Computed values

Mg4Hg11TiSe16 [No. 121] / HSE06 / calculated Eg: 0.00 eV
La3CuGeSe7 [No. 173], (0001) surface / r2SCAN+rVV10 (remark: may be polar) / specific surface energy: 0.76 J m⁻²
LiTmSiO4 [No. 62] / r2SCAN (remark: 4f moments left out) / total magnetic moment per atom: 0.00 μB per atom
LiGd4Pd2Sb [No. 140], (103) surface / r2SCAN / WF: 3.24 eV
Sc2CuSb4 [P-4m2] / r2SCAN / ρ: 6.57 g/cm³ / decomposition energy (negative if stable): 71 meV/atom / E_coh: 3.73 eV/atom / electronic density of states at the Fermi level N(EF): 0.37 per eV per atom
Sr7W16SbO48 [No. 1] / HSE06 / calculated Eg: 1.13 eV
W2NiP3 [No. 12] / r2SCAN / V/N: 14.0 Å^3/atom
Ba16GaAl31O64 [P1] / HSE06 / calculated band gap with SOC: 5.74 eV
NaCd [No. 227], (100) surface / r2SCAN / specific surface energy: 0.45 J m⁻²
NiGeP [No. 14] / r2SCAN / B0: 132 GPa
Nd63Hf [No. 225] / r2SCAN (remark: 4f moments left out) / total magnetic moment per atom: 0.00 μB per atom
Nb2O3 [No. 15], B interstitial defect / r2SCAN / B–host binding energy for a single guest atom: -2.97 eV / partial atomic volume of a single added B atom: 8.7 Å3 / Δμ_tot of the cell upon incorporation of a single B atom: 0.00 μB
Cu8AlSi2 [No. 164] / r2SCAN / formation energy: -0.08 eV/atom
UCuSb2 [No. 11] / r2SCAN+rVV10 / V/N: 23.0 Å^3/atom
LiHf3N4 [I4/mmm] / r2SCAN+rVV10 / G: 182 GPa / modulus of elasticity: 438 GPa
LaMo2SbO9 [No. 15], K dopant on a La site / the study of a defect (r2SCAN, against HSE06's band edges, with one trapped carrier's self-interaction removed) / formation energy of the defect with the Fermi level at mid-gap, under growth conditions that favour it: 2.10 eV
Ti6PdSn [Pm-3], (210) surface / r2SCAN / r²SCAN adsorption energy of H: -1.53 eV
Ni15RhSi8O32 [No. 2] / HSE06 / ρ: 5.44 g/cm³
Ba3SrTa2O9 [No. 164], (01-12) surface / r2SCAN (remark: may be polar) / specific surface energy: 1.17 J m⁻²
Rb2LiPO4 [Cmc21] / r2SCAN+rVV10 / self-trapped hole level depth: 2.06 eV / self-trapping energy of the hole polaron: 0.768 eV
ordered Hf0.5Zr2Ti0.5Si2 [No. 83], (001) surface / the study of adsorption in HSE06+D4 (starting from r2SCAN's structures) / OH adsorption energy (HSE06+D4): -2.664 eV
CuAu-ordered InAlAs2 [P-4m2], (112) surface / r2SCAN+rVV10 / VBM depth below vacuum: 5.41 eV
La8V7MoO32 [No. 1], (011) surface / r2SCAN / specific surface energy: 0.61 J m⁻²
ScCuIn2 [No. 63] / r2SCAN+rVV10 / ρ: 7.22 g/cm³ / decomposition energy (negative if stable): 60 meV/atom / E_coh: 3.75 eV/atom / electronic density of states at the Fermi level N(EF): 0.44 per eV per atom
MgInGaTe4 [I-4], metal: Mg / r2SCAN+rVV10 / reduction limit V_red (vs. Mg): 0.88 V / Q_red (first step, Mg uptake): 37 mAh/g / anodic limit vs. Mg: 1.03 V / gravimetric capacity from magnesium released in the initial oxidation step: 37 mAh/g
sodalite-type Sr4Al6O12Se / r2SCAN / B0: 88 GPa
Y3AsN2 [No. 194], no spin / r2SCAN / V/N: 17.5 Å^3/atom
Ho2MgTiO6 [No. 14] / r2SCAN / V/N: 11.1 Å^3/atom
Ba2InO3Br [No. 129] / HSE06 / calculated Eg: 3.27 eV
NbIrSi [No. 62] / r2SCAN / B0: 263 GPa
MgHg2 [No. 139] / r2SCAN / V/N: 21.7 Å^3/atom [experimental value: volume 21.60 Å³/atom (diffraction)]
rock-salt CrN, N self-interstitial / r2SCAN / N–host binding energy for a single guest atom: -3.87 eV / partial atomic volume of a single added N atom: 10.0 Å3 / Δμ_tot of the cell upon incorporation of a single N atom: 0.80 μB